Calculated properties

Experimentally, GeTe (R3m) has a formation enthalpy of -49.6 kJ/mol (at 298 K). GeTe (P4/nmm) was studied in GGA-PBEsol, where its formation enthalpy equals -0.09 eV/atom.
Within SevenNet-l3i5 (machine-learned potential), neutral tin on the germanium site (Sn_Ge) in ordered Sn₀.₅Ge₀.₅O₂ (No. 65) (pure-element reservoirs, 24-atom supercell) is found to have a ΔEf of -0.07 eV.
Within SCAN, Ti₃SeS₂ (No. 187) is found to have a DOS near EF (about ±0.4 eV) of 0.292 states/eV per atom.
Within DFT-LDA, the (110) surface of TaMnIrAl (F-43m) (4.3 Å film) (remark: doubtful) is found to have a γ_surf of 2.75 J m-2.
Within HSE06@PBE, alpha-CdSO4 (Pmn21) is found to have a theoretical lowest direct bandgap of 5.096 eV.
Within r²SCAN, nitrogen replacing carbon (N_C) (next to 1 Nb and 3 Si) in NbSiC₂ (No. 186) (1 out of 16) is found to have an a of 3.180 Å, a lattice parameter c of 11.16 Å, an average nearest-neighbor distance at the 4-coordinate dopant site of 2.002 Å and a change in cell volume per atom of -0.609 %.
Within GGA-PBEsol, a (101̄0) slab of hcp Pd (No. 194) (11.8 Å thin film) is found to have a mean nearest-neighbour (NN) spacing of 2.683 Å, a geometric slab thickness excluding atomic radii of 9.723 Å and a minimum atomic pair distance r_min of 2.674 Å.
Within PBE0+D3(BJ)-ATM, a thin (110)-oriented layer of CsCl (~14 Å thick, outermost Cl replaced by I) is found to have an ionization potential of 6.00 eV.